Simulation summary

Formula & Symmetry & System & measured & Theory & Remark & Result \\
\hline
Ag-Cu-Sn compound Ag$_3$Cu$_3$Sn$_2$ & Pmm2 & (001) biaxial strain, ε = +1% & - & r2SCAN & - & average DOS within approximately ±0.2 eV of the Fermi level 0.254 states/eV per atom; average in-plane stress (tensile positive) 1.030 GPa \\
Mo4Hf4CN7 & Amm2 & at 5 GPa & - & PBEsol & - & average DOS within approximately ±0.4 eV of the Fermi level 0.427 states/eV per atom \\
Ga3PAs2 & P3m1 & - & - & PBEsol & - & Voigt–Reuss–Hill shear modulus 46.24 GPa; E$_{Hill}$ 114.8 GPa; elastic stiffness coefficient c$_{11}$ 143.4 GPa; elastic stiffness coefficient c$_{12}$ 43.30 GPa; elastic stiffness coefficient c$_{13}$ 34.79 GPa \\
lithium metaniobate & P4/mbm & - & LiNbO3 (hexagonal, R3c): formation enthalpy = -1365.2 kJ/mol (298 K) & PBE & - & formation energy from the elements -2.51 eV atom⁻¹ \\
ordered AlTe$_{0.5}$Se$_{0.5}$ & R3m & - & - & PBE+D3(BJ) & without LO-TO splitting & highest Γ-point phonon frequency 446 1/cm \\
potassium graphite (KC$_8$) & - & - & formation enthalpy = -32.1 kJ/mol & RPBE & - & formation energy from the elements -0.13 eV atom⁻¹ \\
Nb$_4$CN$_3$ & P3m1 & P3m1 site ordering, fraction of unlike pairs = 25% & - & r2SCAN & - & average DOS within approximately ±0.4 eV of the Fermi level 0.391 states/eV per atom; relative energy vs. P$\bar{6}$m2 ordering -32.52 meV per atom \\
Co$_3$MoGeSi$_3$ & R3 & - & - & PBEsol & - & average volume per atom 12.0 Å³/atom \\
CuCrOS & Pm & +1.2% shear strain between [010] and [100] & - & PBE & - & largest on-site spin moment 3.000 μ_B \\
InGaAl2O6 & Pm & - & - & PBEsol & - & cell parameter a 4.139 Å; b 3.203 Å; lattice parameter c 10.21 Å; mass density 4.106 g/cm^3; average nearest-neighbor distance ⟨d$_{NN}$⟩ 1.814 Å; angle between the a and c axes of the conventional cell 90.93 deg \\
GaB$_5$N$_6$ & P$\bar{6}$2m & -2.4% biaxial strain in (11$\bar{2}$0), no Poisson relaxation & - & SCAN & - & harmonic average of the effective mass of holes over crystal directions 0.959 m0 \\
Ga$_5$AlSb$_6$ (gallium aluminum antimonide) & C222 & (001) biaxial strain, ε = -4.5% & - & RPBE & - & computed VBM–CBM gap 0.24 eV \\
rock-salt iron monoxide & - & - & volume = 10.12 Å³/atom (298 K, diffraction) & r2SCAN & - & average volume per atom 9.7 Å³/atom \\
Co3S4 & Fd-3m & +1.6% uniaxial strain along [001] & unstrained Co3S4 (Fd-3m): volume = 14.91 Å³/atom (diffraction) & RPBE & - & average volume per atom 15.0 Å³/atom \\
Li$_4$Cr$_3$NiO$_8$ (lithium chromium nickel oxide) & C2/m & - & - & PBE+U & - & formation energy from the elements -2.19 eV atom⁻¹ \\
Ag-Cu-Al compound AgCuAl$_2$ & Cm & +0.8% [001] uniaxial strain & - & PBE & - & maximum distance from Ag to its first-shell neighbors 3.000 Å; average lateral strain -0.319 % \\